DFT results

compound & symmetry & case & experiment & functional & remark & result \\
\hline
Cd$_2$BeO$_3$ & Cmc2$_1$, No. 36 & - & - & HSE06 & or more & min[E$_{CB2}$(k) − E$_{CB1}$(k)] for k near the CBM (HSE06) 3 eV \\
PdZnIn & Pnma & (101) surface & - & RPBE & relaxed again to a volume 10% larger than its try's & H adsorption energy (RPBE) 0.24 eV; E$_{ads}$ of OH (RPBE) 0.03 eV; difference in adsorption energy (H minus OH) calculated with the RPBE functional 0.21 eV \\
Ca$_5$Al$_5$Bi & P$\bar{6}$m2, No. 187 & - & - & r2SCAN & - & volume per atom 25.6 Å3/atom \\
lanthanum(III) molybdate (La$_2$Mo$_3$O$_{12}$) & C2/c, No. 15 & - & volume = 15.21 Å³/atom (diffraction) & r2SCAN+U & - & volume per atom 15.2 Å3/atom \\
CoSn(PO$_4$)$_2$ & P2$_1$/m, No. 11 & - & - & r2SCAN+U & - & compression modulus 51 GPa \\
In5As3Se3 & Cm & - & - & HSEsol & - & volume per atom 28.4 Å3/atom \\
MgZr2N3 & C2/m & (131) surface & - & r2SCAN & - & specific surface energy 1.35 J m⁻² \\
AgBi$_3$ & R$\bar{3}$m, No. 166 & - & - & r2SCAN+rVV10 & - & enthalpy of formation 0.13 eV atom⁻¹ \\
TmNb2Al4 & I4/mmm & (103) surface & - & r2SCAN+rVV10 & - & specific surface energy 2.20 J m⁻² \\
Cs3Tl2I7 & I4/mmm & - & - & r2SCAN & - & magnetic moment per atom 0.00 μB per atom \\
AlB2-type tantalum diboride & P6/mmm, No. 191 & - & formation enthalpy = -209.3 kJ/mol (hexagonal) & PBEsol & - & enthalpy of formation -0.72 eV atom⁻¹ \\
Ho$_3$AlC$_3$ & Pmma, No. 51 & neutral vacant Al site & - & r2SCAN+rVV10 & 4f moments left out & net magnetic moment of the vacancy supercell relative to the pristine supercell 0.00 μ_B \\